When L12 Pd₃Mn (space group Pm3̄m, no. 221) is calculated with r2SCAN, the net moment is 1.25 μB per atom.

We ran PBE on zincblende GaSb (+3% uniaxial strain along [110]) (remark: without LO-TO splitting) and found that its top optical phonon is 209 cm⁻¹. In experiments on unstrained GaSb (zinc blende, F-43m), the highest zone-centre phonon is 225.6 cm⁻¹ (Raman scattering).

When HfNb₂CN₂ (space group P3m1, no. 156) is calculated with SevenNet-0 (machine-learned potential) (remark: without LO-TO splitting), the top optical phonon is 542 cm⁻¹.

When Bi2O2S (space group I4/mmm) (on the lattice of Bi2O2Se) is calculated with PBEsol, the mean electron mass is 0.18 electron masses.

When PbCr₂Nb₂O₉ (space group Cmc2₁, no. 36) is calculated with PBE+U, the largest spin moment on one atom is 2.980 μB.

We ran LAK on Zr5VC4 (space group P-3m1) and found that its density of states within about 0.2 eV of the Fermi level is 0.277 states/eV per atom.

We ran PBE on ordered W₀.₅Mo₀.₅O₃ (space group P4mm, no. 99) (remark: without LO-TO splitting) and found that its top optical phonon is 990 cm⁻¹.

When Bi₂FeAlO₆ (space group C2/m, no. 12) is calculated with r2SCAN (remark: doubtful), the net moment is 0.25 μB per atom.